First-principles data

[r2SCAN] Zn₆S₂Te₃Se (P1), at 1 gigapascals: theoretical minimum direct band gap = 1.796 eV
[MS1] WC-type ZrSe (P-6m2): theoretical band gap = 0.00 eV
[r2SCAN] Fe₃Ge (Pm-3m), spin-parallel state: mean density of states in a window of roughly ±0.2 eV centred on EF = 0.401 states/eV per atom, average Fermi velocity = 5.175 10⁵ m/s, DOS spin polarization near EF = 11.14 %, largest atomic spin magnetic moment = 2.693 Bohr magnetons [observed: Fe3Ge (Pm-3m): ordered moment = 2.2 μB (for Fe, magnetization and Mossbauer spectroscopy)]
[r2SCAN+rVV10] Sr2ZrPt3Sb4 (P-4m2), +1.2% biaxial strain in the (001) plane: mean density of states in a window of roughly ±0.2 eV centred on EF = 0.415 states/eV per atom
[PBEsol] ScZrNi₄Al₂ (P-6m2) (remark: without LO-TO splitting): top zone-centre optical mode = 356 cm^-1
[HSE06] Rb2CdPb (Cmcm): lattice parameter a = 11.64 Å, b-axis lattice constant = 8.864 Å, cell length c = 6.861 Å, mass per unit volume = 4.604 g/cm3, mean nearest-neighbour distance = 3.407 Å
[PET-OMat-S (machine-learned potential)] MoMnGe (P-62m) (remark: doubtful: it relaxed to a cell whose proportions differ from the given one's by over 8%): arithmetic mean of the Voigt and Reuss shear moduli = 55.55 GPa, Young's modulus E in the Hill approximation = 140.0 GPa, C11 = 163.3 GPa, C12 = 21.47 GPa, C13 = 119.8 GPa, C33 = 199.5 GPa
[PBEsol] Mg₄CdBeS₆ (P2/m): vt (polycrystal) = 2.980 km s⁻¹, θD from elastic constants = 387.4 K
[PBEsol] Ba₂SrSb₂ (P-3m1): atomic volume = 41.0 A^3/atom
[r2SCANh] HfSnPt₂S₈ (P2/m): theoretical band gap = 1.56 eV
[r2SCAN] BaMgAsF (P4/nmm): mass per unit volume = 4.584 g/cm3, mean nearest-neighbour distance = 2.664 Å, lattice parameter a = 4.393 Å, average distance from the Mg site to its 8 nearest neighbors = 2.892 Å [observed: a = 4.386, c = 9.592 Å (LaOAgS-type (1111) tetragonal, 293 K, powder XRD)]
[r2SCAN+rVV10] SnReS₄ (C2/m), at 2 gigapascals (remark: doubtful: the run may have ended in a false, metastable or unconverged electronic or spin state): magnetic moment = 0.16 μ_B/atom
[PBEsol] Cs2TlCrF6 (Fm-3m): arithmetic mean of the Voigt and Reuss shear moduli = 15.31 GPa, Young's modulus E in the Hill approximation = 40.87 GPa, C11 = 78.14 GPa, C12 = 22.76 GPa, C44 = 10.07 GPa, largest atomic spin magnetic moment = 2.702 Bohr magnetons
[sX-LDA] ScSnBr₅ (Immm): theoretical band gap = 2.33 eV
[HSE06+D3] Al₂SeSCl₂ (Pm), uniaxial strain ∥ [010]: +1.2%: d_max from S to its first coordination shell = 2.323 Å, ⟨ε⊥⟩ = -0.261 %
[PBEsol] Si3Ge5 (R3m), +1.5% biaxial strain in the (0001) plane: theoretical minimum direct band gap = 0.242 eV
[HSE06] Cs₃SF (Pm-3m), same cell size and shape as Rb₃SF: theoretical minimum direct band gap = 3.538 eV, median optical transition energy = 8.511 eV
[WC] YC (Cmcm): atomic volume = 15.6 A^3/atom
[r2SCAN] Ta₂Nb₄As₃Bi₃ (Cm), biaxial ε∥ = +3%, (100) plane: d_max from Nb to its first coordination shell = 2.895 Å, (100) out-of-plane strain = -2.914 %
[r2SCAN+D3(BJ)] C₂H₈N₄O₃ (P2₁/c), at 1.5 gigapascals: lowest optical phonon frequency at Γ (imaginary shown as negative) = 59.73 cm^-1
[PBEsol] Sc₄Ti₂N (I4/mmm): ΔEf = -0.18 eV/atom
[optPBE-vdW] ZnAl₂GeN₄ (I-42m): atomic volume = 11.2 A^3/atom
[PET-OMAD-S (machine-learned potential)] Pb₂Cd₃SnSe₆ (P3m1): K0 = 57 GPa
[rSCAN] RbFeGaF₆ (P312), +3.6% [0001]/[1-100] shear strain: largest atomic spin magnetic moment = 3.614 Bohr magnetons